DFT results

Formula	Space group	Case	Theory	Vacuum work function [eV]	observed
IrSi (iridium monosilicide)	P2_1/c	(1 0 0) surface plane, 4.2 Å film	HSE06	5.28	IrSi (Pnma): work function 5.08 eV (photoemission in UHV)
Hf2Te	C2/m	(1 0 0) surface plane, 22.6 Å film	SOGGA	3.95	-